Calculated properties

## MgSnN$_{2}$ (magnesium tin nitride) [No. 160], (11$\bar{2}$0) face, thickness t = 6.7 Å
PBE results
IP: 4.8 eV

## LaRhO3 [Pnma], Sr substituting for La, 25% Sr
PW91 results
remark: doubtful
total spin moment per cell: 0.221 μB
largest on-site spin moment: 0.042 μB

## InGaAlSb3 [Cm], neutral Sb interstitial, 36-atom cell
PBEsol results
largest atomic shift in the host crystal: 1.453 Å

## Bi$_{2}$O$_{2}$Se (bismuth oxyselenide) [No. 139], (1 0 0) face, thickness t = 5.8 Å
PBEsol results
mean nearest-neighbour distance: 2.390 Å
slab thickness d between the centres of the outermost atoms: 4.144 Å
minimum atomic pair distance r$_{min}$: 2.117 Å

## InGa4Sb5 [Cm], Hg substituting for Ga (site 3 of 4), 1 in 12
SCAN results
remark: doubtful: it includes the strain energy of another functional's geometry
ΔE$_{sub}$: 0.5 eV

## Ta$_{3}$Co$_{2}$WMo$_{3}$ [No. 146]
MACE-MPA-0 (machine-learned potential) results
cell volume per atom: 16 Å3/atom

## alpha-molybdenum(VI) oxide [No. 62]
optB88-vdW results
cell volume per atom: 13 Å3/atom
experimental value: volume = 12.69 Å³/atom (diffraction)

## TiLi [No. 221]
PBEsol results
cell volume per atom: 15 Å3/atom